Computed values

Ta2Zn (Fmmm, No. 69), -1% uniaxial strain along [010]; r2SCAN; volume: 16.8 Å³ per atom
Ti6AlGa2N3 (C2/c, No. 15); PBEsol; volume: 12.8 Å³ per atom
Be2SnSiPAs3 (P1); PET-OMat-S (machine-learned potential); volume: 20.3 Å³ per atom
HfZr3Ti4Ge4 (Amm2); r2SCAN; volume: 18.0 Å³ per atom
Sn3GeTe4 (Fmmm, No. 69); r2SCAN; volume: 30.9 Å³ per atom
Li6UO6 (R-3m, No. 166), +3% biaxial strain in the (0001) plane; r2SCAN+D4; volume: 11.9 Å³ per atom [experiment: unstrained Li6UO6 (R-3m): volume = 11.35 Å³/atom (diffraction)]
LuIn2Ga2N5 (Immm, No. 71); SevenNet-0 (machine-learned potential); volume: 11.9 Å³ per atom
Mn5SeTe4 (I-4m2, No. 119); MACE-MPA-0 (machine-learned potential) (remark: not the ground state); volume: 31.7 Å³ per atom
Ge4SeTe3 (Cm, No. 8), -2.4% biaxial strain in the (001) plane; HSE06; volume: 25.8 Å³ per atom
Ga5Al2Sb7 (I-4m2, No. 119); r2SCAN; volume: 29.1 Å³ per atom
GaAl3P3Bi (R3m, No. 160); GFN1-xTB (tight binding); volume: 24.9 Å³ per atom
Cs2SiCl5Br (I4mm, No. 107); PBEsol; volume: 29.7 Å³ per atom
Fe3Ni5 (P4/mmm, No. 123); SevenNet-l3i5 (machine-learned potential); volume: 11.3 Å³ per atom
CS2 (Pbcn, No. 60); r2SCAN+D3(BJ); volume: 26.1 Å³ per atom
Y2Cu2Se (P-6m2, No. 187); OFR2; volume: 20.9 Å³ per atom
Cu2ZnSnS4 (Pmn2_1, No. 31), at 12 GPa; r2SCAN; volume: 17.6 Å³ per atom [experiment: Cu2ZnSnS4 (I-4) at ambient pressure: volume = 20.02 Å³/atom (293 K, diffraction)]
Pb2Lu2O5 (P4/mmm); r2SCAN; volume: 16.2 Å³ per atom
Cd4MnPd5 (P4/mmm, No. 123), spins alternating (110) planes; PBEsol; volume: 16.0 Å³ per atom
Pb2HgSnS4 (R-3m, No. 166); PBEsol; volume: 23.7 Å³ per atom
PtLi8 (I4/mmm, No. 139); PBEsol; volume: 16.6 Å³ per atom
OF2 (Pnma, No. 62), at 2 GPa; SevenNet-0+D3(BJ) (machine-learned potential) (remark: doubtful: it relaxed to a cell whose proportions differ from the given one's by over 8%); volume: 12.5 Å³ per atom
V8O15 (P-1); SevenNet-l3i5 (machine-learned potential); volume: 10.6 Å³ per atom [experiment: volume = 9.90 Å³/atom (diffraction)]
Ti4MoWNi2 (P4/mmm, No. 123); r2SCAN+rVV10; volume: 14.5 Å³ per atom
GaAl7P2As6 (Pm, No. 6), +1% biaxial strain in the (100) plane; PBEsol; volume: 22.5 Å³ per atom
NiSeTe (P2_13, No. 198); PBEsol; volume: 18.6 Å³ per atom
Cr2MoSe4Te2 (P3m1, No. 156), at 3 GPa; r2SCAN+rVV10 (remark: not the ground state; doubtful); volume: 20.4 Å³ per atom
Sr2ZrPtO6 (I4/m, No. 87); WC; volume: 13.0 Å³ per atom
TlGaSeTe (P-6m2, No. 187), -4.5% biaxial strain in the (0001) plane; r2SCAN+D3(BJ); volume: 29.5 Å³ per atom
Zr2MoAu (P4/mmm, No. 123); PBEsol; volume: 18.6 Å³ per atom
V4O9 (Pnma, No. 62), +1.5% uniaxial strain along [010]; HISS; volume: 11.7 Å³ per atom [experiment: unstrained V4O9 (Pnma): volume = 11.76 Å³/atom (diffraction)]
CsCl-type RhIn, +1% uniaxial strain along [111]; PBEsol; volume: 16.2 Å³ per atom [experiment: unstrained RhIn (Pm-3m): volume = 16.32 Å³/atom (diffraction)]
CrFe3 (R-3m); MACE-MPA-0 (machine-learned potential); volume: 11.7 Å³ per atom